DFT (PBEsol) gives orthorhombic SrCuO2 (ε_biax = -2% in the (010) plane) (remark: without LO-TO splitting) an ω_max(Γ) of 610 cm⁻¹. Experimentally, unstrained SrCuO2 (Cmcm) has a highest zone-centre phonon of 580 cm⁻¹ (single crystal, polarized far-infrared reflectivity fit).